Simulation summary

Formula & Space group & Case & Method & Remark & Result & experiment \\
\hline
ScAu$_2$ & #139 & - & HSE & - & lattice parameter a 3.553 Å; length of lattice vector c 8.733 Å & a = 3.508, c = 8.725 Å (MoSi2 type) \\
Cs$_2$CdSn$_3$Se$_8$ & #19 & - & r2SCANh & - & theoretical minimum vertical gap between the valence and conduction bands 2.29 eV & band gap 2.16 eV (orthorhombic) \\
L12 Cu3Au & Pm-3m & - & BLYP & - & elastic stiffness coefficient c$_{33}$ 138 GPa; elastic stiffness coefficient c$_{44}$ 39.4 GPa; elastic stiffness coefficient c$_{66}$ 39.4 GPa & C44 66.3 GPa (single crystal) \\
α-AgGaO$_2$ & #166 & - & LDA & - & theoretical band-gap energy 0.80 eV & optical gap 2.38 eV (optical onset) \\
AgBiP$_2$Se$_6$ & #148 & on the r2SCAN+rVV10 structure & mTASK & - & theoretical minimum vertical gap between the valence and conduction bands 2.50 eV & smallest direct gap 1.67 eV (20 K, micro-thermoreflectance) \\
K$_2$CrO$_4$ & #62 & - & r²SCAN & - & ε$_s$ 7.1 & static permittivity 7.31 (291 K, at 63 MHz, powder value converted to compact solid, high-frequency powder measurement) \\
Nb2CAs MAX phase & P63/mmc & - & BEEF-vdW & - & sound velocity, longitudinal 6.79 km s⁻¹; shear-wave speed 3.91 km s⁻¹; Debye temperature 527 K & Debye temperature 520 K (211 MAX phase, calorimetric) \\
hercynite (FeAl$_2$O$_4$) & - & - & GGA-PBEsol & - & lattice parameter a 8.129 Å & a = 8.17 Å \\
fluorite-type LaH$_2$ & #225 & - & r²SCAN & - & lattice parameter a 5.665 Å & a = 5.67 Å (β (fluorite), 300 K) \\
rock-salt AgCl & - & - & BLYP & of the electrons alone, at long wavelengths & n 2.17; n$_{max}$ − n$_{min}$ 0.000 & refractive index 2.071 (chlorargyrite, at 589 nm) \\
zinc-blende BP & - & - & LAK & - & cell volume per atom 11.8 A^3/atom & volume 11.77 Å³/atom (diffraction) \\
RbTiO(PO$_4$) & #33 & - & r2SCAN+rVV10 & - & formation energy -2.89 eV per atom & - \\
ThOTe & #129 & - & vdW-DF-cx & - & formation energy -2.72 eV per atom & - \\
orthorhombic Sb$_2$S$_3$ & - & - & revPBE+D3 & - & lattice parameter a 10.905 Å; unit-cell parameter b 3.825 Å; length of lattice vector c 10.813 Å & a = 11.305, b = 3.836, c = 11.223 Å (225 K, diffraction, on the paper's own axes) \\
bcc V & - & - & PBE0 & - & cell volume per atom 13.2 A^3/atom & volume 13.88 Å³/atom (diffraction) \\
Zr5Ge3 & P63/mcm & - & revTPSS & - & cell volume per atom 19.4 A^3/atom & - \\
chalcopyrite CuAlSe$_2$ & - & - & HSE06+D3 & - & theoretical minimum vertical gap between the valence and conduction bands 2.48 eV & band gap 2.6 eV \\
Mn$_3$B$_4$ & #71 & - & GGA-PBEsol & - & unit-cell parameter b 2.933 Å; length of lattice vector c 12.557 Å & a = 2.96, b = 3.032, c = 12.86 Å (diffraction, on the paper's own axes) \\
TaCl$_5$ & #12 & - & r²SCAN & - & formation energy -1.59 eV per atom & formation enthalpy -859 kJ/mol, or -1.484 eV/atom (monoclinic, 298 K) \\
CdCl2-type NiCl$_2$ & #166 & - & revPBE & it relaxed far from the starting structure & theoretical band-gap energy 1.31 eV & band gap 4.7 eV \\
IrSe$_2$ & #62 & on the r2SCAN structure & PBE0 & - & theoretical band-gap energy 1.34 eV & optical gap 1.0 eV (orthorhombic, polycrystal, p-type, approximate value) \\
orthorhombic ZnGeN$_2$ & #33 & - & vdW-DF3-opt2 & - & formation energy -0.32 eV per atom & - \\
YNiGe3 & Cmmm & - & r2SCAN+rVV10 & - & energy of cohesion 4.92 eV per atom & - \\
Cs2KMnF6 & Fm-3m & - & r2SCANh & - & spin moment of manganese 3.29 μB & - \\
Zn$_3$P$_2$S$_8$ & #118 & - & r2SCANh & - & theoretical band-gap energy 3.42 eV & band gap 3.12 eV (optical) \\
SrO2 & I4/mmm & - & r²SCAN & - & cell volume per atom 13.9 A^3/atom & volume 13.76 Å³/atom (diffraction) \\
Heusler Ni$_2$VSn & - & - & GGA-PBEsol & - & spin moment of vanadium 0.84 μB & - \\
Ni2In-type MnPtGa & - & - & r2SCAN+D3 & - & cell volume per atom 14.8 A^3/atom & volume 15.08 Å³/atom (diffraction) \\
CdCl2-type NiI$_2$ & - & - & r2SCAN+U+rVV10, corrected for spin-orbit coupling & - & theoretical band-gap energy 1.29 eV & optical gap 1.58 eV (assuming an indirect gap, at 7 K, from a Tauc plot of photocurrent, on a thick exfoliated flake) \\
parascandolaite (KMgF$_3$) & - & - & GGA-PBE & of the electrons alone, at long wavelengths & n 1.44; n$_{max}$ − n$_{min}$ 0.000 & refractive index 1.404 (at 632.8 nm) \\
rock-salt RbI & #225 & on the r2SCAN+rVV10 structure & QSGW & - & theoretical minimum vertical gap between the valence and conduction bands 7.39 eV & band gap 6.1 eV (rocksalt) \\
Sc$_5$Ga$_3$ & #193 & - & B3LYP & - & formation energy -0.58 eV per atom & formation enthalpy -475.2 kJ/mol (powder, 298 K, direct synthesis calorimetry) \\